First-principles data

hexagonal Co1 Ni1 Si1 (No. 194) | DFT (PBEsol) | density 7.722 g/cm³ | mean distance to the nearest neighbour 2.296 Å | lattice constant a 3.840 Å | lattice constant c 4.907 Å | mean distance from the Co site to its 14 nearest neighbours 2.522 Å
pyrochlore Y₂Ge₂O₇, uniaxial [111] strain of +2.4% | LAK | mean electron effective mass 0.34 electron masses
rutile WO₂ (No. 136), lattice parameters set to IrO₂ values | DFT (PBEsol) | density of states within about 0.2 eV of the Fermi level 0.860 states/eV per atom | elastic constant C11 116.8 GPa | elastic constant C12 576.4 GPa | elastic constant C13 407.9 GPa | elastic constant C33 320.6 GPa | elastic constant C44 -9.67 GPa
monoclinic ordered Ga₀.₇₅Al₀.₂₅As₀.₇₅Sb₀.₂₅ (No. 8), uniaxial [001] strain of -1.6% | DFT (r2SCAN) | volume 24.1 Å³ per atom
tetragonal Al2 N1 P1 (No. 115) | PET-OMAD-S (machine-learned potential) | volume 14.8 Å³ per atom
HfO2 (P42/nmc) | GW (G0W0 from PBE) | calculated band gap 6.33 eV [measured: HfO2 (phase not stated): band gap 5.8 eV (approximate value)]
orthorhombic Hf2 Lu1 Zr1 (No. 25) | LDA (VWN) | density of states within about 0.2 eV of the Fermi level 0.785 states/eV per atom | mean Fermi velocity 2.843 10⁵ m/s
L12 Cu₃Au (No. 221) | PET-OMAD-S (machine-learned potential) | volume 12.8 Å³ per atom [measured: volume 13.08 Å³/atom (diffraction)]
β-GeTe | DFT (PBEsol) | longitudinal speed of sound in a polycrystal 4.263 km/s | transverse speed of sound in a polycrystal 2.660 km/s | elastic Debye temperature 295.7 K [measured: GeTe (R3m): transverse speed of sound 1.8 km/s (polycrystal, resonant ultrasound spectroscopy); GeTe (rhombohedral, R3m): longitudinal speed of sound 3.384 km/s (ceramic, 300 K, ultrasonic flaw detector); GeTe (trigonal, distorted NaCl, R3m): Debye temperature 205 K (calorimetric, three-dimensional Debye fit, 50 K to room temperature)]
Fe2CoNi (P4/mmm) | DFT (PBEsol) (remark: doubtful: it includes the strain energy of another functional's geometry) | formation energy 0.03 eV per atom
hexagonal N2 Pb1 Ti1 (No. 187) | DFT (PBEsol) | density of states within about 0.2 eV of the Fermi level 0.718 states/eV per atom | mean Fermi velocity 3.053 10⁵ m/s | spin polarisation near the Fermi level 41.05 % | largest spin moment on one atom 0.858 μB
hexagonal Ge₂Sb₂Te₅ (No. 164), uniaxial [11-20] strain of -1% | rev-vdW-DF2 | calculated band gap 0.19 eV [measured: unstrained Ge2Sb2Te5 (hexagonal, P-3m1): optical gap 0.5 eV]
rhombohedral ordered GeTe₀.₂₅Se₀.₇₅ (No. 160), at 8 GPa | DFT-LDA | calculated band gap 0.00 eV
trigonal Ca1 Sb2 Zn2 (No. 164) | DFT (PBEsol) | volume 24.8 Å³ per atom [measured: volume 25.50 Å³/atom (diffraction)]
hexagonal ordered Hf₀.₅Ti₀.₅B₂ (No. 191), uniaxial [0001] strain of +3.6% | LAK | volume 9.6 Å³ per atom
hexagonal Bi1 S4 V1 (No. 187), uniaxial [1-100] strain of -2.4% | DFT-LDA | density of states within about 0.2 eV of the Fermi level 0.701 states/eV per atom | spin polarisation near the Fermi level -28.10 % | largest spin moment on one atom 0.783 μB